Calculated properties

MgTaNbO6 [P42nm] was studied in MACE-MPA-0+D3(BJ) (machine-learned potential), where its atomic volume equals 11.6 Å^3/atom.
LaMnSi₂ [Cmcm] was studied in PET-OMat-S (machine-learned potential), where its atomic volume equals 18.6 Å^3/atom. When it is measured, the volume is 18.86 Å³/atom (293 K, diffraction).
BeSnP₂ [I-42d] was studied in DFT (PBE), where its atomic volume equals 20.1 Å^3/atom.
MoSTe [R3m] was studied in PET-MAD-S 1.6+D3(BJ) (machine-learned potential), where its atomic volume equals 21.0 Å^3/atom.
Within DFT (r2SCAN), Ta2AsP [Imm2] is found to have an atomic volume of 16.5 Å^3/atom.
In3AlGa2S3Se3 [Cm] was studied in PET-MAD-S 1.6+D3(BJ) (machine-learned potential), where its atomic volume equals 25.2 Å^3/atom.
Nb₄TaN₅ [Amm2] was studied in DFT (PBE), where its atomic volume equals 10.9 Å^3/atom.
Hf₅ScFeSb₂ [Amm2] was studied in MACE-MPA-0 (machine-learned potential), where its atomic volume equals 20.7 Å^3/atom.
PbCdTe₂ [R-3m] was studied in DFT-LDA, where its atomic volume equals 29.1 Å^3/atom.
Within PET-OMat-S (machine-learned potential), Ni₂GaSb [Pmn2₁] is found to have an atomic volume of 15.4 Å^3/atom.
NaAg3I4 [P-43m] was studied in DFT (PBEsol), where its atomic volume equals 36.0 Å^3/atom.
Within SCC-DFTB (tight binding), Ag [C2/m] is found to have an atomic volume of 19.3 Å^3/atom. In the lab, Ag (Fm-3m) shows a volume of 16.87 Å³/atom (diffraction).
Within DFT (r2SCAN), K₄Br₃Cl [Pm-3m] is found to have an atomic volume of 34.9 Å^3/atom.
Al₈Te₂Se₃S₃ [P3m1] was studied in PBE+D3(BJ), where its atomic volume equals 24.7 Å^3/atom.
Hg₈SeSTe₆ [Amm2] was studied in PBE+D3(BJ), where its atomic volume equals 32.1 Å^3/atom.
LaScBr₄Cl₂ [Pm] was studied in DFT (PBEsol), where its atomic volume equals 29.1 Å^3/atom.
Within EAM (force field), Mg₂AgAu [Fm-3m] is found to have an atomic volume of 19.4 Å^3/atom.
cubic perovskite LaAlO₃ was studied in DFT (PBE), where its atomic volume equals 11.1 Å^3/atom. In the lab, LaAlO3 (Pm-3m) shows a volume of 11.08 Å³/atom (diffraction).
Within PET-OMAD-S (machine-learned potential), Cd4Se2TeS [Pm] is found to have an atomic volume of 28.7 Å^3/atom.
Within PBE+D3(BJ), NiCrO₄ [C2/m] is found to have an atomic volume of 10.5 Å^3/atom. As measured, NiCrO4 (Cmcm) has a volume of 11.51 Å³/atom (diffraction).
Within vdW-DF2, Li₉Bi₂Sb [Immm] is found to have an atomic volume of 19.8 Å^3/atom.
PbSbAsO₆ [P312] was studied in DFT (r2SCAN), where its atomic volume equals 13.7 Å^3/atom.
Within PBE+D3(BJ), MgCuClBr₃ [Cm] is found to have an atomic volume of 24.1 Å^3/atom.
Within DFT (PBE), wurtzite CuCl [P63mc] is found to have an atomic volume of 20.1 Å^3/atom. Measurements on it find a volume of 21.25 Å³/atom (diffraction).
Within MEAM (force field), L12 Pd3Fe [Pm-3m] is found to have an atomic volume of 14.2 Å^3/atom.
Within DFT-LDA, LiBiCl₄ [C2/m] is found to have an atomic volume of 23.5 Å^3/atom.
Within DFT (PBE), In2AsP [P-4m2] is found to have an atomic volume of 28.3 Å^3/atom.
YNbO₄ [P2₁] was studied in DFT (PBEsol), where its atomic volume equals 11.8 Å^3/atom. In experiments on YNbO4 (C2/c), the volume is 12.36 Å³/atom (diffraction).
Within MACE-MPA-0 (machine-learned potential), Hf₃Sn₃O₂ [P-62m] is found to have an atomic volume of 20.1 Å^3/atom.
Within DFT (PBEsol), MgCd₂O₃ [Cm] is found to have an atomic volume of 14.7 Å^3/atom.
Within PET-OMat-S (machine-learned potential), CoNiSi4 [P4/mmm] is found to have an atomic volume of 12.9 Å^3/atom.
Within DFT (PBEsol), CaPbTe₂ [R-3m] is found to have an atomic volume of 32.6 Å^3/atom.